{"compound": "In3Sn", "space_group": "I4/mmm", "method": "RPBE", "remark": "doubtful: the k-mesh, or the interpolation on it, may be too coarse", "density of electronic states g(E) within roughly 0.4 eV on either side of the Fermi level [states/eV per atom]": 0.461}
{"compound": "Hf2ZrB6", "space_group": "R-3m", "method": "GGA-PBE", "density of electronic states g(E) within roughly 0.4 eV on either side of the Fermi level [states/eV per atom]": 0.092, "formation energy referenced to the P6/mmm phases of HfB2 and ZrB2 [meV per atom]": -0.025}
{"compound": "alpha-Cr", "method": "DFT-LDA", "density of electronic states g(E) within roughly 0.4 eV on either side of the Fermi level [states/eV per atom]": 0.736}
{"compound": "B6TiV2", "space_group": "R-3m", "method": "DFT-LDA", "density of electronic states g(E) within roughly 0.4 eV on either side of the Fermi level [states/eV per atom]": 0.335, "modulus of rigidity (Hill average) [GPa]": 271.8, "aggregate Young's modulus Y (VRH) [GPa]": 626.6, "maximum phonon frequency at Γ (simulation cell) [1/cm]": 959.2, "formation energy referenced to the P6/mmm phases of TiB2 and VB2 [meV per atom]": 3.630, "isotropic Poisson ratio (VRH)": 0.153}
{"compound": "delta-HfN", "method": "PBEsol+SOC", "density of electronic states g(E) within roughly 0.4 eV on either side of the Fermi level [states/eV per atom]": 0.291}
{"compound": "AuTa3", "space_group": "Fm-3m", "method": "GGA-PBE", "density of electronic states g(E) within roughly 0.4 eV on either side of the Fermi level [states/eV per atom]": 0.881, "modulus of rigidity (Hill average) [GPa]": 55.27, "aggregate Young's modulus Y (VRH) [GPa]": 151.7, "maximum phonon frequency at Γ (simulation cell) [1/cm]": 169.3, "isotropic Poisson ratio (VRH)": 0.372}
{"compound": "B2 CuY", "method": "r²SCAN", "density of electronic states g(E) within roughly 0.4 eV on either side of the Fermi level [states/eV per atom]": 0.605}
{"compound": "pyrite-type OsS2", "space_group": "Pa-3", "method": "GGA-PBE", "remark": "doubtful", "density of electronic states g(E) within roughly 0.4 eV on either side of the Fermi level [states/eV per atom]": 0.061}
{"compound": "hexagonal B2Hf", "method": "optB88-vdW", "density of electronic states g(E) within roughly 0.4 eV on either side of the Fermi level [states/eV per atom]": 0.092}
{"compound": "CrW", "space_group": "Pm-3m", "method": "r²SCAN", "density of electronic states g(E) within roughly 0.4 eV on either side of the Fermi level [states/eV per atom]": 0.475}
{"compound": "AlZr3", "space_group": "Pm-3m", "lab value": "Young's modulus 135 GPa (L1_2)", "method": "GGA-PBEsol", "density of electronic states g(E) within roughly 0.4 eV on either side of the Fermi level [states/eV per atom]": 0.831, "modulus of rigidity (Hill average) [GPa]": 57.76, "aggregate Young's modulus Y (VRH) [GPa]": 146.7, "maximum phonon frequency at Γ (simulation cell) [1/cm]": 259.5, "mixing energy relative to Zr and Al in the Fm-3m structure [meV per atom]": -343.9, "isotropic Poisson ratio (VRH)": 0.270}
{"compound": "hcp Zn", "space_group": "P6_3/mmc", "method": "GGA-PBEsol", "density of electronic states g(E) within roughly 0.4 eV on either side of the Fermi level [states/eV per atom]": 0.186}
{"compound": "ordered Ba0.5Sr0.5", "space_group": "P4/mmm", "method": "GGA-PBE", "density of electronic states g(E) within roughly 0.4 eV on either side of the Fermi level [states/eV per atom]": 1.604}
{"compound": "theta-NTa", "space_group": "P-6m2", "method": "RPBE", "density of electronic states g(E) within roughly 0.4 eV on either side of the Fermi level [states/eV per atom]": 0.054}
{"compound": "Ru3Rh", "space_group": "Pm-3m", "method": "r²SCAN", "density of electronic states g(E) within roughly 0.4 eV on either side of the Fermi level [states/eV per atom]": 0.999}
{"compound": "Ge", "lab value": "shear modulus 56.46 GPa, Young's modulus 128 GPa, C11 129.2 GPa (diamond, single crystal), C12 48.3 GPa (single crystal, 300 K), C44 68 GPa (cubic)", "method": "GGA-PBEsol", "density of electronic states g(E) within roughly 0.4 eV on either side of the Fermi level [states/eV per atom]": 0.040, "modulus of rigidity (Hill average) [GPa]": 48.41, "aggregate Young's modulus Y (VRH) [GPa]": 117.4, "elastic constant C11 [GPa]": 116.2, "elastic constant C12 [GPa]": 44.02, "elastic constant C44 [GPa]": 58.91}
{"compound": "Ag3Pd", "space_group": "Pm-3m", "method": "GGA-PBE", "density of electronic states g(E) within roughly 0.4 eV on either side of the Fermi level [states/eV per atom]": 0.291, "mixing energy relative to Ag and Pd in the Fm-3m structure [meV per atom]": -56.77}
{"compound": "VZr", "space_group": "Pm-3m", "method": "GGA-PBE", "density of electronic states g(E) within roughly 0.4 eV on either side of the Fermi level [states/eV per atom]": 1.379, "spin polarisation near the Fermi level [%]": -11.67, "highest spin magnetic moment among all atomic sites [μ_B]": 1.842}
{"compound": "LaZn", "space_group": "R-3m", "method": "DFT-LDA", "density of electronic states g(E) within roughly 0.4 eV on either side of the Fermi level [states/eV per atom]": 0.990}
{"compound": "Co2HfSi2", "space_group": "I4/mmm", "method": "DFT-LDA", "density of electronic states g(E) within roughly 0.4 eV on either side of the Fermi level [states/eV per atom]": 0.528}
{"compound": "Al3RhRu2", "space_group": "P-3m1", "method": "GGA-PBEsol", "remark": "doubtful", "density of electronic states g(E) within roughly 0.4 eV on either side of the Fermi level [states/eV per atom]": 0.504}
{"compound": "B2 BeNi", "method": "MS2", "remark": "doubtful: the average over energy may be far from the value at the Fermi level itself, and can even change the other way", "density of electronic states g(E) within roughly 0.4 eV on either side of the Fermi level [states/eV per atom]": 0.363}
{"compound": "AuNb7", "space_group": "Im-3m", "method": "GGA-PBE", "density of electronic states g(E) within roughly 0.4 eV on either side of the Fermi level [states/eV per atom]": 0.897}
{"compound": "B2Co3Lu", "space_group": "P6/mmm", "method": "GGA-PBEsol", "density of electronic states g(E) within roughly 0.4 eV on either side of the Fermi level [states/eV per atom]": 0.644, "modulus of rigidity (Hill average) [GPa]": 137.8, "aggregate Young's modulus Y (VRH) [GPa]": 345.9, "elastic constant C11 [GPa]": 423.7, "elastic constant C12 [GPa]": 108.8, "elastic constant C13 [GPa]": 175.5}